{"compound": "Y4HfZrN6", "space_group": "C2/m", "system": "-3.6% biaxial strain in the (001) plane", "method": "HSE06", "remark": "without LO-TO splitting", "maximum zone-center phonon frequency (no LO-TO splitting) [cm⁻¹]": 618}
{"compound": "Rh-Pt-Au-Zn compound Rh3Pt3Au2Zn4", "space_group": "I4/mmm", "system": "uniaxial [001] strain of -0.8%", "method": "SevenNet-0 (machine-learned potential)", "remark": "without LO-TO splitting", "maximum zone-center phonon frequency (no LO-TO splitting) [cm⁻¹]": 203}
{"compound": "SrAsH", "space_group": "P21/m", "system": "(010) plane strained biaxially by +0.8%", "method": "HSE06", "remark": "without LO-TO splitting", "maximum zone-center phonon frequency (no LO-TO splitting) [cm⁻¹]": 2004}
{"compound": "α-As2Te3", "space_group": "C2/m", "system": "(001) plane strained biaxially by -1%", "method": "PET-MAD-S 1.6+D3(BJ) (machine-learned potential)", "remark": "without LO-TO splitting", "maximum zone-center phonon frequency (no LO-TO splitting) [cm⁻¹]": 201, "lab value": "unstrained As2Te3 (alpha, monoclinic, C2/m): highest zone-centre phonon 200 cm⁻¹ (powder, 300 K, Raman spectroscopy)"}